DFT results

CuAu-type LiBi (110), 7.1 Å thick; PBEsol; calculated E_g 0.00 eV [observed: bulk LiBi (P4/mmm): band gap = 0 eV (a metal, no gap)]
β-TaNO (001) in P21/c, #14, 10.1 Å thick; HSE06@PBE; calculated E_g 3.10 eV [observed: bulk TaNO (P21/c): band gap = 2.4 eV (powder, diffuse reflectance)]
TiW2NiGe8 in Pm; PBE; calculated E_g 0.00 eV
tetragonal Al1 Ga1 In2 Sb4 in P-42m, #111; rSCAN; calculated E_g 0.44 eV
Ge3 H1, 2D form; r2SCAN; calculated E_g 0.37 eV
rhombohedral Bi2 Te3 in R-3m, #166, 2D form, number of layers: 2; PBE+D4; calculated E_g 0.50 eV [observed: Bi2 Te3 (R-3m): band gap = 0.1 eV (film, 2 layers, Scanning tunnelling spectroscopy)]
α-SnO, 2D form, number of layers: 3; PBEsol; calculated E_g 0.60 eV [observed: SnO (P4/nmm): optical gap = 4.2 eV (nanostructure, 1 layer, electron energy-loss onset)]
GeSi2 in C2/m, (100) surface, 17.5 Å film, hydrogen-capped; LDA; calculated E_g 0.67 eV
rhombohedral C2 Hf5 N3 (100) in R-3m, #166, 11.1 Å thick; PBEsol; calculated E_g 0.00 eV
Si3GeC2 in Cc; PBE (remark: doubtful: so small a gap may close between the k-points); calculated E_g 0.09 eV
trigonal Cd1 Mg1 Te3 Zn1 (11-20) in P3m1, #156, 9.1 Å thick; PBE0@PBE; calculated E_g 3.20 eV
In2PSb in P3m1, (11-20) surface, 8.7 Å film; LDA; calculated E_g 1.07 eV
wolframite InTaO4 in P2/c; HSE06@PBE; calculated E_g 5.44 eV
β-Ga2O3 (100) in C2/m, #12, 17.9 Å thick; HSE06@PBE; calculated E_g 3.98 eV [observed: bulk Ga2O3 (β, C2/m): optical gap = 4.7 eV (single crystal, (100) face, UV transmission)]
tetragonal Al1 Ga1 N2 in P4/mmm, #123; HSE06@PBE; calculated E_g 2.36 eV
KAgCu6O4 in R-3m; mBJ; calculated E_g 1.20 eV